Computed values

Task: estimate the r2SCAN+D3(BJ) result for trigonal ordered InP0.5As0.5 [P3m1] (under biaxial strain of +2.4% in the (0001) plane, other dimensions fixed).
Answer: calculated smallest direct gap 0.297 eV

Q: What does DFT (LDA) give for cubic CsInH4 [F-43m]?
A: The calculated smallest direct gap is 3.813 eV.

Task: estimate the revM11 result for w-BN ((11-20) plane strained biaxially by -1%).
Answer: calculated smallest direct gap 15.48 eV
When BN (hexagonal (layered), P63/mmc) is measured, the smallest direct gap is 6.42 eV (film, 300 K, photocurrent excitation spectroscopy).

Q: What does r2SCAN50 give for SnS2 [Pnnm]?
A: The calculated smallest direct gap is 2.792 eV.
Measurements on SnS2 (CdI2 type (C6), P-3m1) find a smallest direct gap of 2.88 eV (direct transition, optical absorption).

Task: estimate the TPSS result for monoclinic ordered In2Se2.5S0.5 [Pm] (with the lattice vectors of Sc4Se5S).
Answer: calculated smallest direct gap 0.652 eV

Task: estimate the DFT-HSE06 result for CdS [Pmmn].
Answer: calculated smallest direct gap 2.215 eV
When CdS (greenockite, P63mc) is measured, the band gap is 2.4 eV.

Q: What does sX-LDA give for orthorhombic Sn [Cmcm] (remark: doubtful: the gap is so narrow that the bands may be crossed or inverted)?
A: The calculated smallest direct gap is 0.141 eV.
In experiments on Sn (α, Fd-3m), the band gap is 0.0 eV (300 K).

Task: estimate the HISS result for Cu2ZnSnSeTe3 [Cm] (remark: doubtful).
Answer: calculated smallest direct gap 0.959 eV

Q: What does DSH give for hexagonal KO [P63/mmc]?
A: The calculated smallest direct gap is 7.197 eV.

Q: What does r2SCAN50 give for HgHI [P1]?
A: The calculated smallest direct gap is 4.648 eV.

Q: What does DFT-HSE06 give for tetragonal MgZn2O3 [I4/mmm] (under 1.5 GPa)?
A: The calculated smallest direct gap is 4.498 eV.
When MgZn2O3 (alloy, P63mc) is measured, the band gap is 3.99 eV (film, optical transmission).

Q: What does B3PW91 give for rhombohedral KTlPb2Br6 [R3]?
A: The calculated smallest direct gap is 3.572 eV.

Q: What does DFT-HSE06 give for trigonal NaAlS2 [P-3m1]?
A: The calculated smallest direct gap is 4.264 eV and the hole mass (harmonic mean over directions) is 0.707 m_e.

Q: What does DFT-HSE06 give for LiPbN [P63mc]?
A: The calculated smallest direct gap is 1.885 eV.

Task: estimate the DFT-HSE06 result for tetragonal ordered Cd0.8Mg0.2Se [I-4m2] (with the lattice vectors of Cd4MgS5).
Answer: calculated smallest direct gap 2.193 eV

Task: estimate the DFT-HSE06 result for trigonal NaRhS2 [P-3m1] (-1% uniaxial deformation along [11-20]).
Answer: calculated smallest direct gap 2.323 eV

Q: What does r2SCAN+D3(BJ) give for monoclinic Sb3InSe2S2Te2 [Cm] (with the lattice vectors of Sb3GaSe2S2Te2)?
A: The calculated smallest direct gap is 0.682 eV.

Q: What does PBE0+SOC give for tetragonal AgGa2SbTe2 [I-4m2] (with the lattice vectors of AgGa2AsTe2)?
A: The calculated smallest direct gap is 1.085 eV.

Task: estimate the GW (G0W0 from PBEsol) result for monoclinic ordered Sn0.25Ge0.75Se [Pm].
Answer: calculated smallest direct gap 1.284 eV

Q: What does DFT-HSE06 give for tetragonal CsKNa2S2 [P4mm]?
A: The calculated smallest direct gap is 3.389 eV.

Task: estimate the DFT-PBEsol result for orthorhombic SrLaAuS3 [Cmcm] (with the lattice vectors of SrYAuS3).
Answer: calculated smallest direct gap 1.478 eV

Task: estimate the MS1 result for tetragonal InGa2P3 [I-4m2] ((001) plane strained biaxially by +1.2%).
Answer: calculated smallest direct gap 1.507 eV

Q: What does MS0 give for rhombohedral PbSnO3 [R-3] (under 9 GPa)?
A: The calculated smallest direct gap is 2.857 eV.
In the lab, PbSnO3 (Fd-3m) at ambient pressure shows a band gap of 2.8 eV (powder, UV-vis diffuse reflectance).

Task: estimate the DFT-r2SCAN result for rhombohedral BeCd3Se4 [R3m].
Answer: calculated smallest direct gap 1.335 eV